Simulation summary

PET-OMat-S+D3(BJ) (machine-learned potential) gives tetragonal Ba2ZrTiO6 (barium zirconium titanium oxide) (#123) (-1% biaxial strain parallel to (100)) a mean atomic volume of 14 A^3/atom.
DFT-LDA gives trigonal CsNaSnF6 (cesium sodium tin fluoride) (#156) a mean atomic volume of 16 A^3/atom. Experimentally, CsNaSnF6 (Pbcn) has a volume of 17.40 Å³/atom (diffraction).
GGA-PBE gives cubic NaLaFeTaO6 (#216) (remark: doubtful) a mean atomic volume of 12 A^3/atom.
r2SCAN+rVV10 predicts that B2 nickel monoaluminide has a mean atomic volume of 12 A^3/atom. Measurements on it find a volume of 11.96 Å³/atom (diffraction).